TiW3 [Immm], (010) surface, 4.4 Å film by DFT (PBEsol) => work function Φ 4.63 eV
In4NP2As [Pm] by SOGGA11 => calculated energy separation between the highest filled and lowest empty states 0.000 eV
Ti4TaRu [C2/m], (110) surface, 11.6 Å film by hybrid DFT (HSE06) (remark: doubtful: it includes the strain energy of another functional's geometry) => surface energy σ 2.31 J m-2
Hf3TiO8 [Pm] by evGW@r²SCAN => calculated widest gap in the density of states around EF 4.532 eV, calculated energy separation between the highest filled and lowest empty states 4.532 eV
InAlGa3P3As2 [Cm] by PET-MAD-S 1.6 (machine-learned potential) => formation energy -0.49 eV/atom
Ti3Mn3Cr2 [R-3m] by MACE-MPA-0 (machine-learned potential) => polycrystalline shear modulus in the Voigt-Reuss-Hill approximation 65.66 GPa, E_VRH 175.4 GPa, highest Γ-point phonon frequency of the simulation cell 277.7 cm^-1, enthalpy of mixing ΔH_mix from the Im-3m end members Ti3Cr5 and Ti3Mn5 -61.63 meV atom⁻¹, Poisson's ratio from the Hill-averaged bulk and shear moduli 0.336, polycrystalline longitudinal sound velocity 6.346 km/s
(11-20) barium nickel trioxide surface [P63mc], 5.6 Å thick film by DFT (PBEsol) => calculated energy gap 0.87 eV
TaSn3S2Se6 [P3m1], neutral S vacancy (next to 3 Ta), 36-atom cell by HSE06+D3(BJ) => density of states N(E) averaged over approximately EF ± 0.4 eV 0.147 states/eV per atom
Rb2HgSnTe4 [I-42m], Ca substituting for Rb, 1 in 8 by BLYP => calculated widest gap in the density of states around EF 0.299 eV, calculated energy separation between the highest filled and lowest empty states 0.000 eV
(010) Ag2TeS2Se surface [Cmc21], 8.4 Å thick film by MS1 => ionisation energy 5.45 eV
mercuric sulfide [C2] by rVV10 => cell volume per atom 25.1 Å^3/atom; vs experimental value: HgS (F-43m): volume = 25.05 Å³/atom (diffraction)
Y6IrO12 [R-3] by vdW-DF2 => largest single-site spin moment (m_max) 1.574 Bohr magnetons
Sc6S5 [C2/m] by DFT (PBEsol) => density of states N(E) averaged over approximately EF ± 0.4 eV 0.487 states/eV per atom, polycrystalline shear modulus in the Voigt-Reuss-Hill approximation 52.55 GPa, E_VRH 133.6 GPa, Poisson's ratio from the Hill-averaged bulk and shear moduli 0.271, polycrystalline longitudinal sound velocity 6.823 km/s, transverse acoustic velocity vT in polycrystalline form 3.823 km/s
CuFeS2 [I-42d] by WC (remark: not the ground state; doubtful) => density of states N(E) averaged over approximately EF ± 0.4 eV 0.826 states/eV per atom
(110) MnRh2Ga surface [Fm-3m], 4.2 Å thick film by DFT (PBEsol) => surface energy σ 2.12 J m-2
La2Pd4As3Te [P-4m2], Bi replacing As (4-fold site), 16.7% Bi doping by DFT (r2SCAN) => lattice constant a 4.499 Å, lattice parameter c 10.58 Å, avg. dopant–NN distance (4 neighbors) 2.859 Å, change in average atomic volume 3.188 %